First-principles data

| compound | symmetry | case | method | remark | E_f [eV/atom] | measured |
|---|---|---|---|---|---|---|
| orthorhombic CaAgZnSi2 | F222, no. 22 | F222 ordered phase | r2SCAN+SOC | - | -0.34 | - |
| tetragonal Fe2PbSi | P4/mmm, no. 123 | - | WC | doubtful: it includes the strain energy of another functional's geometry | 0.17 | - |
| tetragonal uranium diantimonide | P4/nmm, no. 129 | - | rVV10 | doubtful: it includes the strain energy of another functional's geometry | -0.24 | formation enthalpy -175.7 kJ/mol (298.15 K, National Bureau of Standards evaluation of thermochemical data) |
| hexagonal ZrNi7 | P-6m2, no. 187 | - | DFT-HSE06 | doubtful: the cell isn't fully relaxed | -0.12 | - |
| HgCdZnSe3 | Imm2 | - | PBEsol+D3(BJ) | - | -0.40 | - |
| orthorhombic Sr2Os4GeP3 | Amm2, no. 38 | - | DFT (LDA) | doubtful: it includes the strain energy of another functional's geometry | -0.57 | - |
| cubic Nb6InSn | Pm-3, no. 200 | - | r2SCAN+rVV10 | doubtful: it includes the strain energy of another functional's geometry | -0.15 | - |
| monoclinic Sr2MoAgO6 | C2/m, no. 12 | - | DFT-PBEsol | - | -2.13 | - |